Simulation summary

compound  space group  functional  formation energy from the elements [eV/atom]  experiment
TiIr2Zn  Fm-3m, #225  HSE06  -0.9  -
Ti2VO6  P42/mnm  r2SCAN+rVV10  -3.1  -
NaSc2AsS2  R-3m, #166  r2SCAN+rVV10  -1.9  -
β-Ag2MoO4  -  HSE06  -1.2  formation enthalpy = -840.9 kJ/mol
AuSiP  R3m, #160  r2SCAN  -0.2  -
BaAl2Si2  I4/mmm, #139  PBEsol  -0.3  -
CaPbS2  I4_1/amd, #141  r2SCAN  -1.5  -
Si3N4  C2/m, #12  r2SCAN  -1.2  Si3N4 (β, P63): formation enthalpy = -852 kJ/mol, or -1.261 eV/atom
TiW  Cmmm, #65  r2SCAN  0.0  -
Na3TaNb2O6  P-6m2, #187  r2SCAN  -2.4  -
rock-salt HgTe  Fm-3m, #225  r2SCAN+rVV10  -0.1  HgTe (F-43m): formation enthalpy = -33.9 kJ/mol (298 K)
MgPtO3  R-3  HSE06  -1.4  -
CsCr3O8  Pnma  r2SCAN+U  -2.0  -
C2H4B7N7  Pm  r2SCAN+rVV10  -1.0  -
TiNI  P4/nmm, #129  r2SCAN+rVV10  -1.3  -
NaCuMo2N4  R-3m, #166  r2SCAN+rVV10  -0.4  -
NaAgIn2Se4  P2/c, #13  r2SCAN+rVV10  -0.7  -
Ag2BiNi2V2O8(AsO4)  C2/c, #15  r2SCAN+U  -1.6  -
LiPdCrO4  Imma, #74  r2SCAN+U  -1.7  -
ErScNb2Ru4  P4/mmm  r2SCAN  -0.5  -
InWN2  P-6m2, #187  PBEsol  -0.3  -
LiCd2AlTe4  Pmn2_1, #31  r2SCAN+rVV10  -0.7  -
FeSb2C6O6F12  P4/mnc  r2SCAN+U+rVV10  -1.6  -
NaPbMgInSe4  Imma, #74  r2SCAN  -1.0  -
ScGeSbTe4  Pnma, #62  r2SCAN  -0.5  -
Lu4Sc9Si2S11  P-1, #2  r2SCAN  -1.9  -
MgBe3Te4  Pmn2_1, #31  r2SCAN+rVV10  -0.6  -
La5Pd4S  Immm, #71  PBEsol  -1.0  -
Tl2HgS2  P-1, #2  r2SCAN  -0.3  -
Ba2TaO4  Pnma, #62  r2SCAN  -2.9  -
murdochite-type PbCu6O8  -  r2SCAN+U  -0.8  -
ε-Ti2N  -  r2SCAN  -1.5  formation enthalpy = -397.4 kJ/mol (handbook value quoted as experimental)